Computed values

Compound, Symmetry, Method, Remark, Average volume per atom [A^3/atom], expt.
Fe5Co6Al, Immm, DFT-r2SCAN, -, 11, -
Na2BeGeSe4, I-4, MACE-MPA-0+D3(BJ) (machine-learned potential), -, 23, -
MnFeNi2, Pmmm, MEAM (force field), not the ground state, 12, -
Bi2SbAs5Te6, Pm, DFT-r2SCAN, -, 30, -
MgGa2GeO6, C2/c, DFT-PBEsol, -, 12, -
La4PtCu3, Pmm2, DFT-PBEsol, -, 24, -
cubic perovskite lead metagermanate, -, DFT-HSE06, -, 11, "PbGeO3 (R-3): volume = 17.08 Å³/atom (293 K, diffraction)"
LaInZnTe3, P21/m, DFT-r2SCAN, -, 36, -
Zr3TiRh4, P4/mmm, PET-OMAD-S (machine-learned potential), -, 16, -
LaYRuPd, F-43m, DFT-PBEsol, -, 21, -
MgCu2SiS2Te2, Fmm2, MACE-MPA-0 (machine-learned potential), -, 23, -
Ba3Sr3Ca, P63/m, DFT-PBEsol, -, 53, -
Li2AgAsS4, I-42m, vdW-DF-C09, -, 21, -
ZnGaNO, Pmc21, DFT-HSE06, -, 12, -
AuAlS2, C2/m, DFT-r2SCAN, -, 19, -
Al5Ga3P2Sb6, Pm, PET-OMat-S (machine-learned potential), -, 28, -
In5GeSeS3, Cm, PET-OMat-S (machine-learned potential), -, 24, -
scandium monogermanide, P21/m, PET-OMat-S (machine-learned potential), -, 19, -
MoPt3Pd3, P63/m, PET-OMAD-S (machine-learned potential), -, 15, -
MoRhCo2, P3m1, DFT-r2SCAN, -, 13, -
SrCa2Cu3O6, C2/m, DFT-r2SCAN, -, 12, -
Sc6S2Se, C2/m, DFT-r2SCAN, -, 20, -
InAlSeS, Cm, DFT-PBEsol, -, 27, -
dihafnium nitride, P-3m1, DFT-PBEsol, -, 15, -